Q: What does r²SCAN give for Fe$_{2}$GeS$_{4}$ [I$\bar{4}$2m, no. 121]?
A: The compression modulus is 43 GPa.

Task: estimate the r²SCAN result for sodium gold oxide (Na$_{4}$Au$_{2}$O) [I4/mmm, no. 139].
Answer: G-modulus 23 GPa and tensile modulus 59 GPa

Q: What does r2SCAN+rVV10 give for the (100) facet of sodium actinium sulfide (NaAcS$_{2}$) [I4$_{1}$/amd, no. 141]?
A: The surface energy γ is 0.54 J/m^2.

Q: What does r²SCAN give for calcium gold oxide (CaAu$_{2}$O$_{4}$) [I4$_{1}$/a, no. 88]?
A: The ΔH$_{f}$ is -1.24 eV/atom.

Task: estimate the r2SCAN+rVV10 result for intermetallic Zr$_{3}$Ag [P6$_{3}$/mmc, no. 194] (remark: the magnetic order is undecided).
Answer: total magnetic moment per atom 0.30 Bohr magnetons per atom

Q: What does AMSET without the carriers' screening of phonons (r2SCAN's bands fitted to HSE06's, with spin-orbit coupling) give for Cs2PdC2 [P-3m1] (temperature: 600, bands: hse06, carriers: electrons, doping: 19)?
A: The AMSET-calculated electron mobility μ$_{e}$ at 600 K is 5 cm²/Vs, the electron mobility μ$_{e}$ at 600 K along the second-highest-mobility axis (AMSET) is 2 cm²/Vs, the relative contribution of polar optical phonons to electron scattering in the pure crystal at 600 K is 97 %, the Fröhlich scattering rate for electrons in the pristine material at 600 K is 582.5 per ps, the electron mobility at n = 10¹⁹ cm⁻³ and 600 K (AMSET) is 4 cm²/Vs and the AMSET n-type conductivity at 600 K for n = 10¹⁹ cm⁻³ is 7 S/cm.

Task: estimate the r²SCAN result for zinc gold indium telluride (Zn$_{2}$AuInTe$_{4}$) [I$\bar{4}$2m, no. 121].
Answer: G-modulus 20 GPa and tensile modulus 53 GPa

Task: estimate the HSE result for Co$_{2}$Si$_{3}$Se$_{3}$ [R$\bar{3}$, no. 148].
Answer: calculated minimum direct band gap 1.60 eV

Q: What does Boltzmann equation in PET-MAD, on a structure that the potential relaxed and DFT didn't give for indium gallium nitride (InGa$_{3}$N$_{4}$) [P3m1, no. 156] (temperature: 300)?
A: The directionally averaged lattice contribution to the thermal conductivity at 300 K (MLFF + BTE) is 83.50 W/m-K, the highest principal lattice thermal conductivity at 300 K from the Peierls–Boltzmann equation with a machine-learned force field is 96.20 W/m-K, the smallest principal value of the MLIP-based BTE lattice thermal conductivity tensor at 300 K is 58.11 W/m-K, the MLIP-based Boltzmann-transport lattice thermal conductivity anisotropy (highest/lowest direction) at 300 K is 1.66, the Tr(κ$_{L}$)/3 of the isotope-pure crystal at 300 K from the phonon Boltzmann equation with an ML interatomic potential is 93.22 W/m-K and the mean ratio of phonon linewidth to phonon frequency at 300 K from the Boltzmann equation with MLIP force constants is 0.30 %.
As measured, In0.25Ga0.75N (alloy, P63mc) has a thermal conductivity of 2.8 W/(m K) (film, 608 nm, 295 K, time-domain thermoreflectance).

Task: estimate the HSE result for LiSiP$_{3}$ [P$\bar{4}$2$_{1}$m, no. 113].
Answer: ΔH$_{f}$ -0.27 eV/atom

Q: What does r2SCAN+rVV10 give for HfGeSi [Fdd2]?
A: The plasma energy along the a direction is 5.72 eV, the Drude plasma frequency for E ∥ b is 6.32 eV, the plasma frequency along the c axis is 5.87 eV and the ω$_{p}$ (maximum over directions) is 6.32 eV.

Q: What does Meep, on r2SCAN+rVV10 with the gap of HSE06 give for potassium magnesium telluride (K$_{2}$MgTe$_{2}$) [Ibam, no. 72]?
A: The wire-grid polarizer extinction ratio at 248 nm is 41.2 dB and the wire-grid transmission for the passed polarisation at 248 nm is 36 %.

Task: estimate the r²SCAN result for intermetallic Fe$_{5}$Ni$_{4}$Al [P4/m, no. 83].
Answer: average volume per atom 11.5 A^3/atom

Q: What does r2SCAN+rVV10 give for In2TeSe2 [I41md]?
A: The crystal density is 5.05 g cm⁻³, the energy relative to the most stable decomposition products is 9 meV/atom and the E$_{coh}$ is 3.22 eV/atom.

Q: What does r²SCAN give for intermetallic Ca$_{2}$Au$_{5}$Zn$_{5}$ [Pmmm, no. 47]?
A: The ΔH$_{f}$ is -0.49 eV/atom.

Q: What does r²SCAN give for the (10-10) surface of akimotoite (MgSiO3) [R-3]?
A: The surface energy γ is 1.41 J/m^2.

Task: estimate the r²SCAN result for Zn$_{2}$GaPN$_{4}$(110) [I$\bar{4}$, no. 82].
Answer: surface energy γ 2.78 J/m^2

Task: estimate the r2SCAN+U result for lanthanum nickel oxide (La$_{2}$Ni$_{2}$O$_{7}$) [Fd$\bar{3}$m, no. 227].
Answer: maximum magnetic moment on an individual atom 0.63 μB, magnetic polarization J 0.00 T, magnitude of the spin polarisation of the Fermi-level density of states 100 % and energy of the lowest non-ferromagnetic order relative to the ferromagnetic state 12.3 meV per magnetic atom

Task: estimate the AMSET without the carriers' screening of phonons (r2SCAN's bands fitted to HSE06's, with spin-orbit coupling) result for gamma-In$_{2}$Se$_{3}$ [P6$_{1}$, no. 169].
Answer: relative contribution of polar optical phonons to electron scattering in the pure crystal at 600 K 98 %, n-type power factor anisotropy at 600 K (AMSET, best-axis peak over worst-axis value at the same doping) 1.0, maximum n-type power factor along the best axis at 600 K (AMSET) 4.2 μW/(cm K²), AMSET n-type conductivity at 600 K for n = 10¹⁹ cm⁻³ 113 S/cm and electron mobility at n = 10¹⁹ cm⁻³ and 600 K (AMSET) 71 cm²/Vs

Q: What does r²SCAN give for nickel platinum silicide (Ni$_{3}$PtSi$_{4}$) [P2$_{1}$/m, no. 11]?
A: The G-modulus is 92 GPa and the tensile modulus is 236 GPa.

Task: estimate the r2SCAN+U result for the (11$\bar{2}$3) facet of indium molybdenum oxide (InMoO$_{3}$) [R3c, no. 161] (remark: may be polar).
Answer: surface energy γ 1.57 J/m^2

Task: estimate the vdW-DF-cx result for SbSe [P-3m1].
Answer: total magnetic moment per atom 0.00 Bohr magnetons per atom

Q: What does r²SCAN give for CuInAs2Se6 [P31c]?
A: The ΔH$_{f}$ is -0.21 eV/atom.

Q: What does r²SCAN give for the (100) surface of TbScSe2 [Fd-3m]?
A: The WF is 2.54 eV.

Task: estimate the GGA-PBEsol result for RuIr$_{2}$ZnGa$_{2}$Ge$_{2}$ [Pnn2, no. 34].
Answer: ΔH$_{f}$ -0.38 eV/atom

Q: What does r²SCAN give for braggite PdPt$_{3}$S$_{4}$(352) (remark: may be polar)?
A: The surface energy γ is 1.11 J/m^2.

Q: What does r²SCAN give for intermetallic DyHg$_{2}$ [P6/mmm, no. 191] (remark: 4f moments left out; the magnetic order is undecided)?
A: The maximum magnetic moment on an individual atom is 0.11 μB, the magnetic polarization J is 0.03 T and the magnitude of the spin polarisation of the Fermi-level density of states is 23 %.

Q: What does HSE give for CaTiTeO$_{6}$ [P312, no. 149]?
A: The total magnetic moment per atom is 0.00 Bohr magnetons per atom.

Q: What does r2SCAN+rVV10 give for the (010) surface of (ClF2)(PF6) [Pcca]?
A: The ionization potential is 10.41 eV.

Task: estimate the r²SCAN result for AuInSiTe$_{4}$ [I$\bar{4}$, no. 82].
Answer: ΔH$_{f}$ -0.23 eV/atom

Q: What does r²SCAN give for calcium technetium ruthenium germanide (CaTcRuGe$_{2}$) [I$\bar{4}$m2, no. 119]?
A: The total magnetic moment per atom is 0.00 Bohr magnetons per atom.

Q: What does r2SCAN+U give for LiCr(CO3)2 [R-3] (remark: the magnetic order is undecided)?
A: The total magnetic moment per atom is 0.30 Bohr magnetons per atom.